{"compound": "rhombohedral diindium trioxide", "system": "(10-11) slab, top layer O, then In, from the bulk band edges", "lab value": "In2O3 (Ia-3): ionisation energy 8.15 eV", "method": "HSE", "ionization potential [eV]": 7.96}
{"compound": "CsRb₂SiF₇", "space_group": "P4/mbm", "system": "(110) slab, top layer half a plane of Cs₂F₂, then Rb, from the bulk band edges", "method": "r²SCAN", "ionization potential [eV]": 5.83}
{"compound": "Cd2TeSe", "space_group": "R3m", "system": "(01-18) surface, ending in Cd2TeSe over Cd2TeSe, from the bulk band edges", "method": "HSE", "ionization potential [eV]": 5.72}
{"compound": "GaVO₃", "space_group": "P6₃/mmc", "system": "(0001) slab, top layer half a plane of GaO, then O, from the bulk band edges", "method": "HSE", "ionization potential [eV]": 6.39}
{"compound": "orthorhombic caesium lead bromide", "system": "(101) slab, top layer Br, then Cs, from the bulk band edges", "lab value": "CsPbBr3 (Pnma): ionisation energy 5.8 eV (film)", "method": "HSE", "ionization potential [eV]": 6.56}
{"compound": "RuGa₃", "space_group": "P4₂/mnm", "system": "(001) slab, top layer Ga, then Ga, from the bulk band edges", "method": "r²SCAN", "ionization potential [eV]": 4.21}
{"compound": "YZr₄O₉", "space_group": "P1", "system": "(001) slab, top layer O, then Zr and O, from the bulk band edges", "method": "r²SCAN", "ionization potential [eV]": 2.62}
{"compound": "RuSbTe", "space_group": "P2₁", "system": "(010) slab, top layer Te, then Ru, from the bulk band edges", "method": "HSE", "ionization potential [eV]": 5.21}
{"compound": "Ag2In2Te3S", "space_group": "C2", "system": "(001) surface, ending in Te over In, from the bulk band edges", "method": "r2SCAN+rVV10", "ionization potential [eV]": 5.38}
{"compound": "AgMgNiF6", "space_group": "C2/c", "system": "(001) surface, ending in 3 F over MgNi, from the bulk band edges", "method": "HSE", "ionization potential [eV]": 10.66}
{"compound": "Cs₂MgCl₄", "space_group": "Pnma", "system": "(001) slab, top layer Cs, then 2 Cl, from the bulk band edges", "method": "r2SCAN+rVV10", "ionization potential [eV]": 6.76}
{"compound": "beta-barium tetraborate", "system": "(001) slab, top layer 4 O, then BaB₄O₃, from the bulk band edges", "method": "r²SCAN", "ionization potential [eV]": 6.95}